Boltzmann equation in r2SCAN predicts that monoclinic AlTaO4 (aluminium tantalate) [#12] (temperature: 300) has a r2SCAN BTE lattice thermal conductivity at room temperature, averaged over x, y and z of 17.57 W/(m·K), a lattice thermal conductivity along the least conductive direction at room temperature (r2SCAN) of 14.62 W/(m·K), a lattice thermal conductivity anisotropy ratio κ_max/κ_min at room temperature (BTE, r2SCAN) of 1.57, a mean ratio of phonon line width to phonon frequency at room temperature (DFT-BTE, r2SCAN) of 1.36 % and a relative coherence contribution to the lattice thermal conductivity at room temperature (BTE, r2SCAN) of 1.74 %. Experiment gives it a thermal conductivity of 3.9 W/(m K) (polycrystal, 94.5% dense, 298 K, laser flash with DSC heat capacity).